Simulation summary

MnFeB2 (space group P21/m), -0.5% biaxial strain in the (001) plane / GGA-PBEsol / magnetic moment per atom 0.78 μB/atom; vs observed: unstrained MnFeB2 (alloy, Pnma): saturation moment per atom 0.6816 μB (magnetometry)
Sc$_2$Se$_2$Te, 2D sheet / CHGNet 0.3.0 (machine-learned potential) (remark: without LO-TO splitting) / ω$_{max}$(Γ) 223 cm⁻¹
rhombohedral InAlSb$_2$ (space group R3m) / GGA-PBE / average volume per atom 33.1 A^3/atom
Zn3S2Se (space group P3m1), -3% biaxial strain in the (0001) plane / PBE+D3(BJ) / average volume per atom 20.1 A^3/atom
orthorhombic SrCaSbI (space group Pmmm) / LDA / formation energy from the elements -1.49 eV/atom
trigonal CdZnO$_2$ (space group P3m1) / r2SCAN+rVV10 / average volume per atom 13.8 A^3/atom
tetragonal SnSi$_4$C$_5$ (space group I$\bar{4}$m2), +5.4% shear strain between [100] and [001] / HSE / computed VBM–CBM gap 1.80 eV
rhombohedral SrPbSe$_2$ (space group R$\bar{3}$m) / MACE-MPA-0 (machine-learned potential) / VRH shear modulus G 24.42 GPa / Young's modulus (Voigt–Reuss–Hill average) 61.01 GPa / C11 71.44 GPa / C12 20.45 GPa / C13 29.45 GPa / C33 63.49 GPa